formula, symmetry, case, theory, remark, result, expt.
HfZr4S3Se7, P3m1, uniaxial [11-20] strain of +1%, r2SCAN+D3(BJ), -, average strain perpendicular to the loading direction -0.196 %, -
PtAg3, C2/m, -, N12, -, formation energy from the elements -0.01 eV per atom, -
V2Mn3Al, Cmmm, -, PET-OMat-S (machine-learned potential), -, V/N 12.3 Å3/atom, -
BaAuSn, P63/mmc, +1.5% biaxial strain parallel to (11-20), HSE06, without LO-TO splitting, ω_max(Γ) 149 cm⁻¹, -
MgTl2SnS4, I-42m, -, AK13, -, calculated band gap 2.01 eV, -
LuNbGe4, Amm2, -, r²SCAN, -, ρ 8.533 g cm⁻³; mean nearest-neighbour distance 2.663 angstrom; cell length a 3.759 angstrom; length of lattice vector b 3.791 angstrom; unit-cell edge length c 15.25 angstrom; average Nb-site bond length (10 nearest neighbors) 2.831 angstrom, -
In3AlNAs3, Pmm2, 2 GPa, PET-OMat-S (machine-learned potential), -, min. optical phonon freq. at Γ (imag. as negative) 34.50 cm⁻¹, -
Cu2ZnTiS4, I-42m, -, N12, -, elastic constant C13 71.07 GPa; elastic constant C33 101.7 GPa; elastic constant C44 29.51 GPa; VRH Poisson's ratio 0.369; polycrystalline longitudinal sound velocity 5.277 km/s; aggregate shear-wave velocity V_S 2.402 km/s, -
Tl2O6BrCl, R3m, -, r²SCAN, -, ρ 5.873 g cm⁻³; mean nearest-neighbour distance 1.857 angstrom; cell length a 6.098 angstrom; average nearest-neighbor distance around Cl (CN = 3) 1.498 angstrom; average nearest-neighbor distance around Br (CN = 3) 1.666 angstrom, -
W5GeSi4, P4/mmm, -, PBEsol, -, bulk elastic modulus 242 GPa, -
NaSr2AcTe2Se2, P2/m, "uniaxial strain ∥ [010]: +3%, transverse dimensions constant", r²SCAN, -, calculated band gap 1.78 eV, -
CaPtSiGe2, I4mm, -1.2% biaxial strain parallel to (110), SCAN+rVV10, -, average DOS within approximately ±0.2 eV of the Fermi level 0.295 states/eV per atom; E_strained − E_unstrained 2.521 meV per atom; avg. in-plane stress (+ = tension) -1.800 GPa, -
Zn2SnSiP4, I-4, -, LDA, -, effective mass of electrons 0.42 m_0, -
SnSe2, R-3m, -, SCAN+rVV10, -, V/N 26.8 Å3/atom, SnSe2 (P-3m1): volume 25.64 Å³/atom (diffraction)
InAl2BAs4, Amm2, -, r²SCAN, -, ρ 4.551 g cm⁻³; mean nearest-neighbour distance 2.300 angstrom; cell length a 3.936 angstrom; length of lattice vector b 7.954 angstrom; unit-cell edge length c 11.17 angstrom; As-site bond distance averaged over the first neighbor shell 2.385 angstrom, -
TaIrCoAl, P4mm, -, PBEsol, without LO-TO splitting, ω_max(Γ) 352 cm⁻¹, -
MgAl2Se4, I-42m, -, PET-OMat-S (machine-learned potential), -, formation energy from the elements -0.97 eV per atom, -
ordered Zr0.75Ti0.25S2, R-3m, -, r²SCAN, -, formation energy from the elements -1.73 eV per atom, -
TaMo5, Cmmm, -, r²SCAN, -, min. optical phonon freq. at Γ (imag. as negative) 158.3 cm⁻¹, -
ordered Ga0.5Al0.5P, R-3m, "(0001) biaxial strain, ε_∥ = +3%, ε_⊥ = 0", GFN1-xTB (tight binding), without LO-TO splitting, ω_max(Γ) 371 cm⁻¹, -
ZrWFe2, P4/mmm, -, rSCAN, -, magnetic moment per atom 0.57 Bohr magnetons per atom, -
LuVS4, C2/c, -, BEEF-vdW, -, average DOS within approximately ±0.4 eV of the Fermi level 0.305 states/eV per atom, -
ordered Zr0.5Hf1.5Ta, P4/mmm, -, HSE03, -, V/N 21.1 Å3/atom, -
Na3HF2, Immm, uniaxial [001] strain of +1.6%, r²SCAN, -, static dielectric constant ε_0 5.8, -
LaAgCdSb2, P3m1, -, SCAN+rVV10, -, formation energy from the elements -0.61 eV per atom, -
ZrTa2W3, P2/m, -, r²SCAN, -, V/N 17.3 Å3/atom, -
Cs2MoOF5, I4mm, "-3.6% biaxial strain in the (001) plane, other dimensions held", r²SCAN, without LO-TO splitting, ω_max(Γ) 956 cm⁻¹, -
Ni9Ga2Ge, P-3m1, -, PBEsol, -, magnetic moment per atom 0.15 Bohr magnetons per atom, -
Ca2PdO4, Cmmm, -, r²SCAN, -, effective mass of electrons 1.38 m_0, -
BaSrZnF6, Imm2, -, r²SCAN, -, formation energy from the elements -3.52 eV per atom, -
zinc-blende CdTe, F-43m, +3% uniaxial strain along [001], r²SCAN, -, V/N 35.5 Å3/atom, unstrained CdTe (F-43m): volume 34.01 Å³/atom (diffraction)
TiRhIrIn, F-43m, -, PBEsol, -, average DOS within approximately ±0.2 eV of the Fermi level 0.942 states/eV per atom; average v_F 2.542 10⁵ m/s, -